Simulation summary

r²SCAN gives BaPdZn6 (P4/mmm) a ΔE$_{f}$ of -0.22 eV atom⁻¹.
r²SCAN+rVV10 gives Ba$_{4}$Te$_{3}$F$_{2}$ (C2/m) a ΔE$_{f}$ of -2.75 eV atom⁻¹.
r²SCAN predicts that La$_{5}$Ge$_{3}$ (I4/mcm) has a ΔE$_{f}$ of -0.81 eV atom⁻¹.
Measurements on Sr2NiMoO6 (I4/m) find a formation enthalpy of -2418 kJ/mol (powder, 298.15 K, drop solution calorimetry). r²SCAN+U predicts that Sr2NiMoO6 (P21/c) has a ΔE$_{f}$ of -2.50 eV atom⁻¹.
r²SCAN predicts that Al$_{2}$Au$_{5}$Y (Immm) has a ΔE$_{f}$ of -0.52 eV atom⁻¹.
r²SCAN+rVV10 gives NpBa$_{2}$LiS$_{6}$ (C2/m) a ΔE$_{f}$ of -1.69 eV atom⁻¹.
r²SCAN+U predicts that SrFeO$_{3}$ (strontium ferrate(IV)) (C2/m) has a ΔE$_{f}$ of -2.21 eV atom⁻¹.
r²SCAN predicts that AlCo$_{2}$ (P$\bar{3}$m1) has a ΔE$_{f}$ of -0.32 eV atom⁻¹.
r²SCAN predicts that Rh$_{6}$HfGe$_{4}$ (P$\bar{6}$m2) has a ΔE$_{f}$ of -0.64 eV atom⁻¹.
r²SCAN+rVV10 predicts that Sn$_{3}$Bi$_{2}$S$_{8}$ (C2/m) has a ΔE$_{f}$ of -0.38 eV atom⁻¹.
r²SCAN+rVV10 predicts that NaY(IO3)4 (Cc) has a ΔE$_{f}$ of -1.10 eV atom⁻¹.
r²SCAN+rVV10 predicts that PdK$_{6}$As$_{2}$ (R$\bar{3}$m) has a ΔE$_{f}$ of -0.41 eV atom⁻¹.